First-principles data

[PBE0@PBE] LiBeAs [P4/nmm]: computed smallest direct gap = 2.616 eV
[PBE0@PBE] InGaSSe [R3m], nanosheet, 3-layer: computed smallest direct gap = 2.194 eV
[PBEsol] Ta2O5 [Cmmm]: computed smallest direct gap = 2.685 eV [experiment: Ta2O5 (Amm2): band gap 4.0 eV (powder, diffuse reflectance)]
[HSE06@PBE] orthorhombic ZnSb, (010) surface plane, film 7.8 angstroms in thickness: computed smallest direct gap = 1.227 eV
[HSE06] ordered In0.5Ga0.5As [P3m1], (11-20) surface plane, film 4.1 angstroms in thickness: computed smallest direct gap = 2.445 eV [experiment: bulk In0.5Ga0.5As (alloy, F-43m): band gap 0.75 eV]
[HSE06@PBE] HfO2 [P2_12_12], (010) surface plane, film 5.1 angstroms in thickness: computed smallest direct gap = 3.550 eV [experiment: bulk HfO2 (monoclinic, P21/c): smallest direct gap 5.61 eV (powder, 300 K, diffuse reflectance)]
[PBEsol] In3P2As [P3m1]: computed smallest direct gap = 0.436 eV
[HSE06@PBE] CdS, (110) slab, around 10 Å in thickness: computed smallest direct gap = 2.493 eV
[HSE06@PBE] ordered Ga0.75Al0.25N [Cm], (010) surface plane, film 4.7 angstroms in thickness: computed smallest direct gap = 2.691 eV [experiment: Ga0.75Al0.25N (alloy, P63mc): band gap 3.95 eV (film, 106 nm, 300 K, spectroscopic ellipsometry)]
[WC] quartz (SiO2) [P3_221], (0001) surface plane, film 5.5 angstroms in thickness: computed smallest direct gap = 3.878 eV [experiment: bulk SiO2 (P42/mnm): optical gap 8.75 eV (single crystal, 290 K, optical absorption threshold)]
[HSE06@PBE] wurtzite ZnO, (10-10) surface plane, film 11.2 angstroms in thickness: computed smallest direct gap = 2.567 eV [experiment: bulk ZnO (P63mc): band gap 3.4 eV (298 K)]
[HSE06@PBE] ordered MoS1.5Se0.5 [Pm]: computed smallest direct gap = 2.004 eV
[HSE06@PBE] akimotoite (MgSiO3), (0001) surface plane, film 13.7 angstroms in thickness: computed smallest direct gap = 5.714 eV [experiment: bulk MgSiO3 (enstatite, Pbca): band gap 8.8 eV (300 K, normal-incidence specular reflectance)]
[HSE06@PBE] Li2CaSiO4 [I-42m], (100) surface, 12.6 Å film: computed smallest direct gap = 5.636 eV
[HSEsol] tetragonal zircon BiVO4 [I4_1/amd]: computed smallest direct gap = 3.683 eV
[RPBE] MgTe3 [P-42_1m], (100) surface plane, film 3.9 angstroms in thickness: computed smallest direct gap = 1.039 eV
[PBE] Pb5SSe2Te2 [R3m], (010) surface plane, film 4.4 angstroms in thickness: computed smallest direct gap = 1.462 eV
[HSE06@PBE] Mg2Pt3O8 [R-3m], (0001) surface, 4.8 Å film: computed smallest direct gap = 3.413 eV
[PBE] rock-salt ScN, (001) surface plane, film 6.8 angstroms in thickness: computed smallest direct gap = 0.172 eV [experiment: bulk ScN (rock-salt, Fm-3m): smallest direct gap 2.1 eV]
[PBEsol] SiC [C2/m], (100) surface plane, film 14.9 angstroms in thickness: computed smallest direct gap = 0.654 eV [experiment: bulk SiC (cubic, F-43m): smallest direct gap 6.0 eV (300 K)]
[PBEsol] InF3 [R-3c], (11-20) surface plane, film 5.4 angstroms in thickness: computed smallest direct gap = 3.523 eV [experiment: bulk InF3 (R-3c): band gap 8.2 eV]
[HSE06@PBE] ordered W0.5Mo0.5S2 [Pm], nanosheet, 1L: computed smallest direct gap = 2.368 eV [experiment: bulk W0.5Mo0.5S2 (alloy, P63/mmc): smallest direct gap 1.85 eV (photoluminescence)]
[BLYP] MgLiBi [F-43m], (110) surface plane, film 6.9 angstroms in thickness (remark: doubtful: the gap is so narrow that the bands may be crossed or inverted): computed smallest direct gap = 0.146 eV [experiment: bulk MgLiBi (antifluorite type, F-43m): band gap 0.4 eV]
[r2SCAN] perovskite MgGeO3 [Pnma]: computed smallest direct gap = 3.882 eV [experiment: MgGeO3 (Pbca): optical gap 5.68 eV (polycrystal, 295 K, diffuse reflectance)]
[HSE06] cubic BP, (110) surface plane, film 16.0 angstroms in thickness: computed smallest direct gap = 2.320 eV [experiment: BP (F-43m): smallest direct gap 4.25 eV (film, photo- and electroreflectance)]
[PBE] BaAg2SnS4 [I222], (001) surface plane, film 8.3 angstroms in thickness: computed smallest direct gap = 1.252 eV
[PBEsol+D3(BJ)] NaAgO2 [C2/m], (100) surface plane, film 5.6 angstroms in thickness: computed smallest direct gap = 0.928 eV
[LDA] GeSe2 [I-42d], (110) surface, 10.7 Å film: computed smallest direct gap = 1.340 eV [experiment: bulk GeSe2 (P21/c): band gap 2.5 eV (crystalline)]
[PBE+rVV10L] AgGaSbCl [R3m], (11-20) surface plane, film 6.5 angstroms in thickness: computed smallest direct gap = 1.190 eV
[HSE06] ScBiSb2Te6 [Cm]: computed smallest direct gap = 0.912 eV
[LDA] 3R-MoTe2, nanosheet, 2-layer: computed smallest direct gap = 1.015 eV [experiment: bulk MoTe2 (P63/mmc): smallest direct gap 1.03 eV (room-temperature photoluminescence)]
[r²SCAN+D3(BJ)] BiSbSeTe2 [Pm], nanosheet, 1L: computed smallest direct gap = 1.128 eV